DFT results

Q: What does HISS give for KRb₂Cu₃As₂ in R3̄m, #166?
A: The volume per atom is 27 Å³ per atom.

Task: estimate the HSE06+D3 result for ordered HgBr₁.₅I₀.₅ in Cm, #8 (at 1 gigapascals).
Answer: computed electronic band gap 2.7 eV

Q: What does DSH give for Bi₃S₃O₂ in I4/mmm, #139 (ε_biax = +2.4% in the (001) plane, all other strains zero)?
A: The computed min. direct gap is 0.904 eV.

Task: estimate the PET-MAD-S 1.6 (machine-learned potential) result for LiCu2BiS4 in I-42m (+0.75% biaxial strain in the (001) plane).
Answer: strain energy 0.377 meV atom⁻¹ and average of the two in-plane principal stresses (tension taken as positive) 0.386 GPa

Task: estimate the HSE06 result for TiMnGa₂ in P4/mmm, #123 (remark: doubtful: the cells may be in different spin or electronic states, so their differences needn't come from the stated change).
Answer: mean density of states in a window of roughly ±0.4 eV centred on EF 0.359 states/eV per atom, near-EF spin polarization -6.33 % and highest Gamma-point phonon wavenumber of the calculated cell 304.8 cm-1

Q: What does HSE06 give for NaLi₂Se₉ in Imm2, #44?
A: The volume per atom is 24 Å³ per atom.

Task: estimate the r2SCAN result for La2Hf2O7 in C2/m.
Answer: highest Gamma-point phonon wavenumber of the calculated cell 797.9 cm-1

Q: What does PBEsol give for Ba₂Ni₂SnSbGe₄ in Amm2, #38 (at the lattice parameters of Ba₂Pt₂SnSbGe₄)?
A: The min. optical phonon freq. at Γ (imag. as negative) is 61.92 cm-1.

Q: What does r2SCAN give for YTi₂TaO₈ in I4̄m2, #119?
A: The volume per atom is 12 Å³ per atom.

Task: estimate the HSEsol result for La₅YAu₄In₂ in I4mm, #107 (at the lattice parameters of La₅YAu₄Ag₂).
Answer: computed electronic band gap 0.0 eV

Task: estimate the HSE06 result for Ir₃Zn in I4/mmm, #139.
Answer: elastic modulus C13 235.4 GPa, elastic modulus C33 458.1 GPa, elastic modulus C44 189.6 GPa, Hill-averaged Poisson ratio 0.298, longitudinal sound speed in the polycrystalline material 5.088 km s⁻¹ and transverse elastic wave velocity in the polycrystal 2.728 km s⁻¹

Q: What does HSE06 give for Ca₂La₄Sn₂PN in I4/mmm, #139 (remark: without LO-TO splitting)?
A: The highest-frequency Γ mode without LO–TO splitting is 355 cm-1.

Task: estimate the PET-OMAD-S (machine-learned potential) result for WC-type tungsten mononitride.
Answer: volume per atom 10 Å³ per atom
Measurements on WN (P-6m2) find a volume of 10.23 Å³/atom (diffraction).

Task: estimate the r2SCAN result for MoPtNi₂ in I4/mmm, #139.
Answer: 300 K lattice-scattering resistivity in the basal plane 13.19 uOhm cm, e-ph resistivity at 300 K (I ∥ c) 53.91 uOhm cm, electron-phonon coupling constant λ 0.382 and electron mean free path at 300 K 5.290 nm

Task: estimate the PET-OMat-S (machine-learned potential) result for MgVRu₂ in P4/mmm, #123.
Answer: ΔHf -0.2 eV per atom

Q: What does PET-OMAD-S (machine-learned potential) give for Y2ScAlN4 in R3m?
A: The bulk elastic modulus is 186 GPa.